Calculated properties

With PET-MAD-S 1.6+D3(BJ) (machine-learned potential), we obtain for orthorhombic FeS2 (-1.6% uniaxial strain parallel to [001]) (remark: without LO-TO splitting) a top optical phonon of 457 cm⁻¹. As measured, unstrained FeS2 (Pnnm) has a highest zone-centre phonon of 455 cm⁻¹ (Raman scattering). With rVV10, we obtain for WMo3O12 in Pm (-2.4% biaxial strain in the (001) plane) (remark: without LO-TO splitting) a top optical phonon of 1014 cm⁻¹.